Calculated properties

According to HSE06@PBE, In3AlO6 (space group R3) has a calculated width of the largest electronic gap close to EF of 3.316 eV and a calculated E_LUMO − E_HOMO of 3.316 eV.
At the PET-MAD-S 1.6 (machine-learned potential) level, MgCuAs (space group P4/nmm) shows a cell volume per atom of 16.3 Å^3/atom. Experiment gives it a volume of 16.31 Å³/atom (diffraction).
According to GGA-PBEsol, the (010) surface of GeSiO4 (space group Cmmm) (12.3 Å film) has a calculated minimum direct energy gap of 2.234 eV.
According to GGA-PBE, Mg4SnSi3N8 (space group R3m) has a crystallographic density Dx of 3.610 g/cm³, an average nearest-neighbor distance of 1.835 Å, an a-axis length of 6.355 Å, a c lattice constant of 16.27 Å, an average nearest-neighbor distance around Sn (CN = 4) of 2.101 Å and an average nearest-neighbor distance around Si (CN = 4) of 1.853 Å.
According to GGA-PBEsol, the (10-10) surface of Li3Bi (space group P63/mmc) (8.3 Å film) has a valence band maximum below the vacuum level of 3.63 eV. When Li3Bi (Fm-3m) is measured, the ionisation energy is 3.6 eV (photoemissive threshold).
At the GGA-PBE level, a neutral interstitial boron atom in hexagonal close-packed Ti (36 atoms/cell) shows an electronic DOS in a window of about ±0.4 eV centered on the Fermi energy of 1.202 states/eV per atom.
At the r²SCAN level, zinc-blende HfC shows a calculated width of the largest electronic gap close to EF of 0.573 eV and a calculated E_LUMO − E_HOMO of 0.573 eV.
At the rev-vdW-DF2 level, an atomically thin sheet of MnFeCl4 (space group C2/m) (2 ML) shows a cleavage energy Ecl of 0.22 J/m2.
At the PET-OMat-S+D3(BJ) (machine-learned potential) level, an atomically thin sheet of CdSnS2 (space group R3m) (2 ML) shows a cleavage energy Ecl of 0.33 J/m2.
According to HSE06, a SnGeSeTe(11-20) slab (space group R3m) (8.5 Å thick) has a calculated band gap Eg of 1.17 eV.
At the r²SCAN level, an atomically thin sheet of Zn2PBr (space group R3m) (2 ML) shows a valence band maximum below the vacuum level of 4.25 eV.
At the MEAM (force field) level, a neutral Ni interstitial in Ni (space group Fm-3m) (27-atom cell, from the pure elements) shows an energy of formation of 7.14 eV.
At the GGA-PBEsol level, a NiAgCu2(100) slab (space group I-4m2) (5.5 Å thick) shows a surface energy of 1.75 J/m2.
According to rev-vdW-DF2, the (111) surface of NiSi2 (space group Fm-3m) (12.4 Å film) (remark: doubtful: it includes the strain energy of another functional's geometry) has a surface energy of 1.23 J/m2.
According to WC, cubic ScN has an enthalpy of formation of -2.12 eV/atom. In experiments on it, the formation enthalpy is -285 kJ/mol (298 K).
At the MACE-MPA-0 (machine-learned potential) level, Ta2NbN3 (space group Ima2) shows an enthalpy of formation of -1.02 eV/atom.